Computed values

Task: estimate the r²SCAN result for monoclinic Pt4GeSi3 in P21.
Answer: volume 15.5 Å³ per atom

Task: estimate the PBE result for tetragonal PbTiO3 in P4mm (ε_[110] = -1.5%, uniaxial).
Answer: calculated band gap 1.93 eV

Task: estimate the PBE result for rock-salt SnSe in Fm-3m.
Answer: density 5.892 g cm⁻³, avg. NN distance rNN 3.031 Å, lattice parameter a 6.063 Å and average of the 6 shortest interatomic distances from the Sn site 3.031 Å
When it is measured, a = 6.02 Å (halite, 298 K). When SnSe (orthorhombic, Pnma) is measured, the density is 6.18 g/cm³.

Q: What does PBE give for trigonal CoAg2Al5 in P-3m1?
A: The average DOS within approximately ±0.2 eV of the Fermi level is 0.445 states/eV per atom, the spin polarization around the Fermi energy is -3.53 % and the maximum atom-resolved spin moment is 0.667 μB.

Q: What does PBEsol give for Cu?
A: The stiffness matrix element C44 is 92.27 GPa.
Experiment gives it a C44 of 75.3 GPa (fcc, single crystal, 298 K).

Q: What does GFN1-xTB (tight binding) give for 3R-WS2 in R3m (at 1.5 GPa)?
A: The volume is 16.5 Å³ per atom.
Experiment gives WS2 (R3m) at ambient pressure a volume of 17.74 Å³/atom (diffraction).

Task: estimate the PBEsol result for PdPtGeSi in Pm (+1% biaxial strain in the (001) plane).
Answer: average DOS within approximately ±0.2 eV of the Fermi level 0.239 states/eV per atom, strain energy per atom 2.132 meV per atom and mean biaxial stress (tension positive) 2.270 GPa

Q: What does RPBE give for MgCu2-type SrPd2 (at the lattice parameters of SrRh2) (remark: without LO-TO splitting)?
A: The maximum zone-center phonon frequency (no LO-TO splitting) is 221 cm^-1.

Task: estimate the PBEsol result for hexagonal Ti2NBr in P-6m2 ((0001) biaxial strain, ε∥ = +2%, ε⊥ = 0).
Answer: average DOS within approximately ±0.2 eV of the Fermi level 0.629 states/eV per atom, mean Fermi velocity ⟨vF⟩ 2.923 10⁵ m/s, strain energy per atom 12.26 meV per atom and mean biaxial stress (tension positive) 7.096 GPa

Q: What does PET-OMAD-S (machine-learned potential) give for HP3-SiS2 ((001) biaxial strain, ε∥ = +1.6%, ε⊥ = 0)?
A: The strain energy per atom is 1.680 meV per atom and the mean biaxial stress (tension positive) is 0.812 GPa.

Task: estimate the PBEsol result for orthorhombic FePtNi6 in Pmm2 ((010) biaxial strain, ε = +1%).
Answer: longest Ni–X distance (X = first-shell neighbor) 2.590 Å and strain perpendicular to the (010) plane -0.867 %

Q: What does HSE06 give for GeTi3O8 in C222?
A: The calculated minimum direct band gap is 4.018 eV.

Q: What does PBE give for alpha-SnO in P4/nmm ((001) biaxial strain, ε∥ = +3%, ε⊥ = 0) (remark: doubtful: it includes the strain energy of another functional's geometry)?
A: The strain energy per atom is 2.137 meV per atom.

Q: What does r²SCAN give for orthorhombic MgZn2Se3 in Imm2?
A: The orientationally averaged effective hole mass (harmonic average) is 0.367 m₀.

Task: estimate the PW91+U result for tetragonal Sr2CoTeO6 in I4/m (remark: doubtful: the run may have ended in a false, metastable or unconverged electronic or spin state).
Answer: calculated band gap 0.00 eV

Q: What does MACE-MPA-0 (machine-learned potential) give for Sn3GeSi2N8 in Pm (remark: without LO-TO splitting)?
A: The maximum zone-center phonon frequency (no LO-TO splitting) is 828 cm^-1.

Q: What does r²SCAN give for trigonal Al3As2Sb in P3m1 ((10-10) biaxial strain, ε = +1%)?
A: The c-axis lattice parameter is 10.24 Å, the density is 3.851 g cm⁻³, the avg. NN distance rNN is 2.504 Å, the smallest first-neighbour distance of aluminum is 2.478 Å, the longest Al–X distance (X = first-shell neighbor) is 2.679 Å and the strain perpendicular to the (10-10) plane is -0.609 %.

Task: estimate the PBEsol result for trigonal CdZnS2 in P3m1.
Answer: ΔE relative to R3m 0.95 meV per atom

Q: What does HSE06@PBE give for orthorhombic CdAgPO4 in Cmcm ((001) biaxial strain, ε = -1.5%)?
A: The calculated band gap is 2.82 eV.

Task: estimate the PBEsol result for rock salt BaSe (remark: without LO-TO splitting).
Answer: maximum zone-center phonon frequency (no LO-TO splitting) 107 cm^-1
When BaSe (Fm-3m) is measured, the highest zone-centre phonon is 100 cm⁻¹ (infrared reflection TO mode).

Q: What does PBEsol give for full-Heusler CrCo2Al ((111) biaxial strain, ε = +0.5%)?
A: The lattice parameter a is 5.650 Å, the density is 7.249 g cm⁻³, the avg. NN distance rNN is 2.433 Å, the smallest first-neighbour distance of cobalt is 2.432 Å, the longest Co–X distance (X = first-shell neighbor) is 2.451 Å and the strain perpendicular to the (111) plane is -0.270 %.
In the lab, unstrained CrCo2Al (L21 full Heusler, Fm-3m) shows a = 5.73 Å.

Q: What does PBEsol give for tetragonal CoPdSn4 in P4/mmm?
A: The average DOS within approximately ±0.2 eV of the Fermi level is 0.433 states/eV per atom.

Task: estimate the PET-OMat-S (machine-learned potential) result for VB in Fm-3m (-1.5% uniaxial strain along [110]).
Answer: strain energy per atom 1.884 meV per atom and uniaxial normal stress (compression negative) -4.276 GPa

Task: estimate the LDA result for SnGeO2 in P4/nmm (-0.8% biaxial strain in the (001) plane).
Answer: volume 14.5 Å³ per atom